C3H6N2S (P21/c): theory against experiment

Volume. Calculations give 9.29 Å³/atom with rVV10, 8.469 Å³/atom with DFT-LDA, 9.204 Å³/atom with r²SCAN+D3(BJ), 8.613 Å³/atom with PET-OMAD-S+D3(BJ) (machine-learned potential) and 9.362 Å³/atom with HSE06+D3(BJ). Measurements give 9.55 Å³/atom (120 K, diffraction).